Calculated properties

Calculations on NbCoLa2S6 in No. 123 with MACE-MPA-0 (machine-learned potential) yield a lowest ω_opt(Γ) (< 0 if imaginary) of -164.2 1/cm.

With r2SCAN+rVV10, we obtain for Ir3CuAl12 in Pmm2 (at 5 GPa) a density of states within about 0.4 eV of the Fermi energy of 0.218 states/eV per atom.

With DFT-PBE, we obtain for In4NP2As in R3m an enthalpy of formation of -0.02 eV/atom.

Calculations on a 2D form of ordered InTe0.5Se0.5 with r2SCAN+D3(BJ) yield a calculated energy band gap of 1.97 eV.

Calculations on YPdIn in F-43m with DFT-r2SCAN (remark: without LO-TO splitting) yield a top zone-centre optical mode of 154 1/cm.

Calculations on 1T-hafnium disulfide in No. 164 with PBE+D3(BJ) yield an a-axis lattice constant of 3.606 Å, a length of lattice vector c of 5.768 Å, a mass density of 6.203 g cm⁻³, an average distance from each atom to its closest neighbor of 2.541 Å and a shortest distance between hafnium and a neighbouring atom of 2.541 Å. Experimentally, it has a = 3.63 Å (1T) and a density of 6.18 g/cm³ (pycnometry).

Calculations on TiCo in No. 221 (on the lattice of CoFe) with DFT-PBE (remark: doubtful) yield a density of states within about 0.2 eV of the Fermi energy of 1.045 states/eV per atom, a spin polarization ratio near the Fermi energy of 10.66 % and a largest single-site spin moment (m_max) of 0.636 Bohr magnetons.

With DFT-PBE, we obtain for CuAl2-type chromium diantimonide (spins alternating (100) planes) a magnetic moment of 0.00 μB per atom. As measured, CrSb2 (I4/mcm) has a saturation moment per atom of 0.4 μB (saturation moment).

With DFT-r2SCAN, we obtain for niobium nitride in No. 186 (remark: doubtful) an E − E_rocksalt of 187.4 meV/atom.

With DFT-PBEsol, we obtain for γ-lithium orthovanadate (+3% uniaxial strain along [001], other dimensions held) a calculated smallest direct gap of 3.889 eV. Measurements on unstrained Li3VO4 (Pmn21) find an optical gap of 3.87 eV (single crystal, UV-visible transmission edge).

With PET-MAD-S 1.6+D3(BJ) (machine-learned potential), we obtain for zirconia in No. 29 (+3% biaxial strain in the (100) plane, other dimensions held) an E_strained − E_unstrained of 30.92 meV/atom and a mean in-plane normal stress in the tension-positive convention of 14.14 GPa.

Calculations on Zn2MgO3 in No. 156 with DFT-PBE yield a V/N of 12.3 A^3/atom.

Calculations on CdBe4SSe4 in Imm2 with r2SCAN+SOC yield a V/N of 18.6 A^3/atom.

With DFT-PBE, we obtain for Pb2FeTaO6 in P4/mmm (remark: not the ground state) a V/N of 13.1 A^3/atom.

With DFT (LDA), we obtain for Al4PAsSb2 in Ama2 an enthalpy of formation of -0.30 eV/atom.

Calculations on ZrCu2N2 in No. 164 with DFT-PBE (remark: doubtful: it includes the strain energy of another functional's geometry) yield an enthalpy of formation of -0.37 eV/atom.

With MACE-MPA-0 (machine-learned potential), we obtain for ordered MgTe0.25S0.25Se0.5 in No. 6 a lowest ω_opt(Γ) (< 0 if imaginary) of 48.31 1/cm.

Calculations on CaF2-type nickel disilicide with RPBE yield a density of states within about 0.2 eV of the Fermi energy of 0.307 states/eV per atom and an average Fermi velocity of 7.057 10⁵ m/s.

Calculations on Ni4Pt3IrSi8 in No. 6 with DFT-PBE yield a V/N of 13.8 A^3/atom.

With PET-MAD-S 1.6 (machine-learned potential), we obtain for NbZrN2 in No. 156 a C44 of 155.4 GPa.

Calculations on ordered Hf0.5Ti0.5Si2 in No. 22 (at 2.5 GPa) with DFT-PBE yield a density of states within about 0.2 eV of the Fermi energy of 0.346 states/eV per atom.

With SevenNet-0 (machine-learned potential), we obtain for Ni3Fe5 in No. 21 (+2% biaxial strain in the (001) plane, other dimensions held) an E_strained − E_unstrained of 8.476 meV/atom and a mean in-plane normal stress in the tension-positive convention of 5.831 GPa.

With GFN1-xTB (tight binding), we obtain for titanium dioxide in No. 62 (+2% biaxial strain in the (010) plane) (remark: doubtful: it relaxed to a cell whose proportions differ from the given one's by over 8%) a V/N of 15.2 A^3/atom. In the lab, unstrained TiO2 (P42/mnm) shows a volume of 10.38 Å³/atom (diffraction).

With DFT-r2SCAN, we obtain for a 2D form of GaSbTe2Se (remark: doubtful) an E_vac − E_F of 5.39 eV.